Li2GeO3 [Cmc21] by r2SCAN+D4 (remark: the highest polar mode's) -> TO phonon at Γ 814 cm⁻¹
rock-salt LiBr [Fm-3m] by BEEF-vdW -> isotropic shear modulus 16.9 GPa, isotropic Young's modulus 41.9 GPa, isotropic Poisson's ratio 0.239, elastic constant C11 43.8 GPa, elastic constant C12 18.2 GPa, elastic constant C13 18.2 GPa; vs experiment: shear modulus = 15.06 GPa (rock salt, 295 K, Hill average of single-crystal elastic constants, ultrasonic pulse), Young's modulus = 37.67 GPa (NaCl structure, polycrystal, 298 K, Voigt-Reuss-Hill average of single-crystal constants, from single-crystal elastic constants), Poisson's ratio = 0.256 (298 K, isotropic value quoted from compiled elastic data), C11 = 39.37 GPa (NaCl structure, single crystal, 298 K, adiabatic, ultrasonic), C12 = 18.8 GPa (single crystal, 298 K)
α-Sb$_{5}$O$_{7}$I by r2SCAN+D3 -> volume 19.1 Å³/atom; vs experiment: volume = 19.20 Å³/atom (diffraction)
boron antimonide [No. 216] by revPBE -> formation energy 0.36 eV/atom
RbAuI$_{3}$ [No. 12], after r2SCAN+rVV10 structural relaxation by G0W0 from r2SCAN -> calculated least direct gap 1.10 eV
K$_{2}$CuNbS$_{4}$ [No. 70], after r2SCAN+rVV10 structural relaxation by DD-RSH-CAM with spin-orbit coupling -> calculated band gap 4.02 eV
rubidium chlorate [No. 160] by r2SCAN0 -> volume 17.2 Å³/atom; vs experiment: volume = 17.51 Å³/atom (diffraction)
CeCoIn$_{5}$ [No. 123] by vdW-DF3-opt2 -> volume 22.6 Å³/atom; vs experiment: volume = 22.80 Å³/atom (diffraction)
calcium metaniobate [No. 60] by vdW-DF-cx -> formation energy -2.98 eV/atom; vs experiment: formation enthalpy = -3.068 eV/atom (powder, 298.15 K)
Ti3AlC2 [P63/mmc] by rVV10 (remark: the same as without the splitting, since it is a metal in rVV10) -> highest phonon at Γ with LO-TO splitting 644 cm⁻¹
rocksalt europium telluride by vdW-DF-cx -> volume 33.0 Å³/atom; vs experiment: volume = 35.68 Å³/atom (diffraction)
orthorhombic yttrium fluoride by r2SCANh -> calculated band gap 9.87 eV
europium hexaboride [No. 221] by r2SCAN+rVV10 -> isotropic shear modulus 117 GPa, isotropic Young's modulus 282 GPa, isotropic Poisson's ratio 0.206, elastic constant C11 460 GPa, elastic constant C12 10.1 GPa, elastic constant C13 10.1 GPa; vs experiment: C11 = 415 GPa (single crystal, 200 K, ultrasonic), C12 = 42 GPa (single crystal, 200 K, ultrasonic)
Cs2ZnGe3Se8 [P212121] by HSE06+D3 -> formation energy -0.76 eV/atom
YNiSb [No. 216], based on the r2SCAN crystal structure by HSE06 with spin-orbit coupling -> calculated least direct gap 1.31 eV
MgCu$_{2}$ [No. 227] by r2SCAN0 -> formation energy -0.12 eV/atom; vs experiment: formation enthalpy = -38.09 kJ/mol (calorimetry)
yttrium barium copper oxide [No. 47] by r²SCAN (remark: in its own antiferromagnetic order) -> net magnetic moment 0.00 μB/atom
sillenite-type Bi$_{12}$GeO$_{20}$, based on the r2SCAN crystal structure by an optimally tuned hybrid with spin-orbit coupling -> calculated band gap 3.54 eV; vs experiment: band gap = 3.25 eV (optical)
boron carbide [No. 8] by RPBE (remark: in the model cell's axes, which needn't be the real crystal's) -> elastic constant C11 486 GPa, elastic constant C12 92.7 GPa, elastic constant C13 86.8 GPa, elastic constant C33 534 GPa, elastic constant C44 199 GPa, elastic constant C66 182 GPa
B20 manganese monosilicide [No. 198] by MS2 -> formation energy -0.37 eV/atom; vs experiment: formation enthalpy = -0.314 eV/atom (298 K)
alpha-ThSi2-type lanthanum disilicide [No. 141] by r²SCAN -> calculated band gap 0.00 eV; vs experiment: band gap = 0 eV (tetragonal, a metal, no gap)
lacunar spinel AlV$_{4}$S$_{8}$ [No. 216] by r2SCAN+D4 -> formation energy -1.23 eV/atom
3R-LaCuO$_{2}$ by PBE+D3 -> volume 18.0 Å³/atom; vs experiment: volume = 18.10 Å³/atom (diffraction)
ferroelectric lithium niobate [No. 161] by rVV10 -> isotropic shear modulus 64.3 GPa, isotropic Young's modulus 163 GPa, isotropic Poisson's ratio 0.263, elastic constant C11 199 GPa, elastic constant C12 64.5 GPa, elastic constant C13 69.8 GPa; vs experiment: shear modulus = 68 GPa, Young's modulus = 170 GPa, Poisson's ratio = 0.25, C11 = 203 GPa (trigonal, 298 K), C12 = 53 GPa (trigonal, single crystal, 298 K), C13 = 75 GPa (trigonal, single crystal, 293 K, ultrasonic)